First-principles data

## NbSbBr (P6̄m2)
rev-vdW-DF2 results
enthalpy of formation: -0.41 eV/atom

## NiMn (P4/mmm), -1.5% uniaxial strain along [001]
r2SCAN results
net magnetization: 0.00 μ_B/atom

## rubidium nickel trifluoride (Pm3̄m)
LDA results
bulk modulus B_0: 105 GPa

## GeSSe (Pc)
PBE+D3(BJ) results
electron band mass: 0.64 m_0

## wurtzite gallium mononitride (P6₃mc)
GFN1-xTB (tight binding) results
modulus of rigidity (Hill average): 52.91 GPa
aggregate Young's modulus Y (VRH): 134.4 GPa
C11: 175.6 GPa
C12: 64.40 GPa
C13: 49.36 GPa
C33: 201.1 GPa
measured: shear modulus = 120 GPa (isotropic average), Young's modulus = 294 GPa, C11 = 390 GPa (298 K), C12 = 145 GPa (wurtzite), C13 = 106 GPa (wurtzite, single crystal, bulk), C33 = 398 GPa (wurtzite)

## Rb₂PbO₃ (Cmcm)
LAK results
theoretical bandgap energy: 1.84 eV

## Ca2SnTeO6 (C2/m), +1.5% biaxial strain in the (001) plane, other dimensions held
PBE results
average in-plane stress (σ_xx + σ_yy)/2 (tensile > 0): 4.101 GPa

## MnFe₂Ga₃O₉ (Cmcm)
PBE+U results
enthalpy of formation: -1.93 eV/atom

## B4 magnesium monosulfide
optB88-vdW results
volume per atom: 23.4 A^3/atom
measured: MgS (Fm-3m): volume = 17.61 Å³/atom (diffraction)

## Zr3Se4Te2 (P-3m1)
rSCAN results
density of states within about 0.2 eV of the Fermi energy: 0.168 states/eV per atom

## In2Si2O7 (C2/m), at 6 GPa
r2SCAN results
theoretical bandgap energy: 3.84 eV

## ScGaN₂ (R3̄m)
HSE06 results
theoretical E_g (direct): 4.016 eV

## Na₂Li₃F₅ (I4/mmm)
PW91 results
theoretical bandgap energy: 7.09 eV

## cubic diamond (carbon)
LDA results
volume per atom: 5.5 A^3/atom
measured: volume = 5.67 Å³/atom (303 K, diffraction)

## InS (Pnma)
PBEsol results
density of states within about 0.2 eV of the Fermi energy: 0.217 states/eV per atom
relative total energy (Pnnm phase taken as zero): 94.14 meV/atom

## WCoGe (P6̄2m)
BLYP results
theoretical bandgap energy: 0.00 eV

## HfCo₄P₂ (P4₂/mnm)
PBE results
enthalpy of formation: -0.73 eV/atom

## Pb2TiTaO6 (P4/mmm)
MACE-MPA-0 (machine-learned potential) results
volume per atom: 13.3 A^3/atom

## fcc nickel, moments aligned ferromagnetically
PBE results
cell length a: 3.517 Å
density ρ: 8.960 g cm⁻³
average nearest-neighbor distance: 2.487 Å
measured: Ni (cubic, Fm-3m): density = 8.9 g/cm³ (293 K); Ni (fcc, Fm-3m): a = 3.51 Å

## lanthanum scandium oxide (C2/m), at p = 12 GPa
WC results
remark: doubtful
hole effective mass (harmonic mean over directions): 2.362 m_0

## InBN₂ (P3m1)
LDA results
enthalpy of formation: -0.14 eV/atom

## NbW₃CN₃ (Cm)
PBEsol results
density of states within about 0.2 eV of the Fermi energy: 0.344 states/eV per atom

## yttrium orthoniobate (P2/c), +2% biaxial strain parallel to (010), zero out-of-plane strain
r2SCAN results
theoretical E_g (direct): 4.109 eV
measured: unstrained YNbO4 (C2/c): optical gap = 4.3 eV (luminescence excitation spectrum)

## TaSnSe₄ (P2/m), cell parameters taken from TaPtSe₄
rSCAN results
density of states within about 0.2 eV of the Fermi energy: 0.386 states/eV per atom